First-principles data

crystal; space group; system; method; remark; CBM depth below vacuum [eV]; measured
(11-20)-oriented Ac2S2Te surface; P-3m1; 7.3 Å slab; PBEsol; -; 2.56; -
(110)-oriented cadmium telluride surface; Pbca; 9.0 Å slab; vdW-DF3-opt1; -; 4.50; CdTe (F-43m): electron affinity 4.28 eV
(100)-oriented SnCd2SiP4 surface; I-4; 14.4 Å slab; LDA; -; 4.24; -
(100)-oriented IrCs2FCl5 surface; I4mm; 3.6 Å slab; HSE03; doubtful: this k-mesh is coarse for a metal; 5.20; -
Bi2ScSbSe6; Cm; freestanding sheet, 1 monolayer; HSE06+D3; doubtful; 4.69; -
(11-20)-oriented GaIn3Te4 surface; R-3m; 4.3 Å slab; PBEsol; -; 4.75; -
(100)-oriented Ag2MgSiTe4 surface; I-42m; 15.7 Å slab; TASK; -; 4.65; -
(010)-oriented AlGaS2Se surface; Cm; 9.3 Å slab; r2SCAN+rVV10; doubtful: the cells may differ in a second way, such as a distortion that only some of them made, so their differences needn't come from the stated change; 3.84; -
ZrSe2I2; C2/m; freestanding sheet, 1 monolayer; rVV10; -; 4.57; -
(100)-oriented Ag2ClBr surface; Fmm2; 16.8 Å slab; r2SCAN; -; 4.55; -
(11-20)-oriented YH2Cl surface; P6/mmm; 15.2 Å slab; r2SCAN; -; 3.39; -
(100)-oriented K2NiF4-type C2S surface; -; 5.3 Å slab; PBEsol+D3(BJ); -; 1.82; -
Cd2HgO3; R-3m; (10-10) surface, 5.9 Å film; r2SCAN+D4; -; 4.85; -
PbGe2Br6; -; neutral Pb-on-Ge antisite defect in a sheet, calculated in a cell of 27 atoms; LDA; -; 4.56; -
CaPS3; -; neutral P vacancy in a sheet, 40-atom cell; HSE06; doubtful; 3.62; -
Rb3LaCl6; C2/m; (010) surface, 8.0 Å film; HSE06; -; 1.57; -
(0001)-oriented hexagonal lanthanum(III) bromide surface; -; 6.7 Å slab; r2SCAN; -; 3.71; -
(110)-oriented CdBeSe2 surface; Pmc2_1; 13.5 Å slab; PBEsol+D3(BJ); -; 3.95; -
BiSBr; P21/m; sheet, 5 layers; LDA; -; 5.59; -
(010)-oriented osmium ditelluride surface; Pnnm; 6.4 Å slab; PBEsol; -; 4.74; -
(110)-oriented Ru3Ca2O8 surface; C2/m; 5.0 Å slab; HSE06; doubtful; 3.50; -
KHg2AlS4; I222; (010) surface, 11.2 Å film; r2SCAN+D3(BJ)-ATM; -; 4.28; -
(110)-oriented pyrite-type SiN2 surface; -; 4.7 Å slab; WC; -; 4.90; -
aluminum oxide chloride; -; neutral Cl monovacancy in a sheet, calculated in a cell of 24 atoms; r2SCAN; doubtful; 4.22; -